First-principles data

compound, space group, case, theory, remark, result, measured
Ag5Pt6, C2/m, "(100) surface plane, 22.1 Å thick film", DFT-r2SCAN, -, work function 5.25 eV, -
Cu3NiPt2, -, "thin film exposing the (001) face, film thickness ~11 Å, plane indexed on the ordered lattice", DFT-PBEsol, -, lattice constant a 3.694 Å; lattice constant b 3.694 Å; mean distance to the nearest neighbour 2.545 Å; height between the outermost atoms 9.041 Å, -
fcc Ir, Fm-3m, "(311) surface, 13.9 Å film", r2SCAN+SOC, -, calculated band gap 0.00 eV, "bulk Ir (fcc, Fm-3m): band gap 0 eV (a metal, no gap)"
AlLa, Cmcm, "aluminum-site cadmium (4-fold site), 6.25% Cd doping", DFT (LDA), -, density of states within about 0.4 eV of the Fermi level 0.711 states/eV per atom, -
Ta4W4Mo3, C2/m, "(110) surface, 8.9 Å film", MACE-MPA-0 (machine-learned potential), -, surface energy 3.21 J/m², -
zinc indium selenide, P-42m, -, DFT (LDA), -, volume 25.4 Å³ per atom, ZnIn2Se4 (I-4): volume 26.60 Å³/atom (diffraction)
Au2Ca2PSb, P3m1, "(11-20) surface plane, 6.7 Å thick film", DFT-HSE06, doubtful: it includes the strain energy of another functional's geometry, surface energy 0.47 J/m², -
CoFCl, -, "neutral Cl vacancy in a sheet, 36-atom cell", HISS, doubtful, ionization potential 5.29 eV, -
Ti6GeSi2, P31m, "Mn substituting for Ti (11-fold site), 1 in 18", HISS, "doubtful: the cells may be in different spin or electronic states, so their differences needn't come from the stated change", density of states within about 0.4 eV of the Fermi level 0.354 states/eV per atom, -
Au5Zn2Ga2, C2/m, -, DFT-HSE06, -, density of states within about 0.2 eV of the Fermi level 0.232 states/eV per atom, -
Ag3Al5, P4/mmm, -, PET-OMat-S (machine-learned potential), -, lowest optical phonon at the zone centre (negative if imaginary) 46.56 cm⁻¹, -
Tl2Li5, R-3m, "thallium-site indium, 1 out of 8", DFT-PBEsol, -, substitution energy -0.06 eV, -